Computed values

hybrid DFT (HSE06) predicts that intermetallic TaCu5 (space group P4/mmm, tetragonal) has a theoretical bandgap of 0.0 eV.
HISS gives MnGaSn (space group I4mm) a volume per atom of 20 Å³ per atom.
GLLB-SC gives the strontium magnesium lead sulfide Sr2MgPbS4 (space group P2/m, monoclinic) a theoretical lowest direct band-gap energy E_dir of 3.830 eV.
r2SCAN+SOC predicts that the titanium rhodium carbide Ti2RhC (space group P63/mmc, hexagonal) has a near-Fermi-level density of states (DOS, window half-width ≈ 0.2 eV) of 0.472 states/eV per atom.
hybrid DFT (HSE06) predicts that zinc-blende boron nitride (+3.6% [001] uniaxial strain, lateral dimensions fixed) (remark: without LO-TO splitting) has a highest-frequency Γ mode without LO–TO splitting of 1043 cm-1. Experiment gives unstrained BN (F-43m) a highest zone-centre phonon of 1054 cm⁻¹.
vdW-DF2 gives KSrBi (space group P4/nmm) a highest Γ-point phonon frequency of the simulation cell of 142.1 cm-1.
HSEsol predicts that intermetallic Ta2ZnAl (space group Amm2, orthorhombic) has a volume per atom of 16 Å³ per atom.
HISS gives the magnesium scandium hafnium oxide MgSc2HfO6 (space group R-3, rhombohedral) a theoretical bandgap of 7.3 eV.
r2SCAN+SOC gives the rubidium mercury phosphide Rb4HgP2 (space group R-3m, rhombohedral) a theoretical lowest direct band-gap energy E_dir of 1.177 eV.
SevenNet-l3i5 (machine-learned potential) predicts that ordered ZnSn0.5Ge0.5Sb2 (space group I-4, tetragonal) has a lowest q = 0 optical phonon frequency ν_opt (minus sign if imaginary) of 34.39 cm-1.
r2SCAN+rVV10 predicts that the scandium thallium tin bromide ScTlSnBr6 (space group P312, trigonal) has a m_e* of 2.74 m_0.
HSEsol gives intermetallic HfNb2Mo3 (space group Cmmm, orthorhombic) a near-Fermi-level density of states (DOS, window half-width ≈ 0.2 eV) of 0.711 states/eV per atom.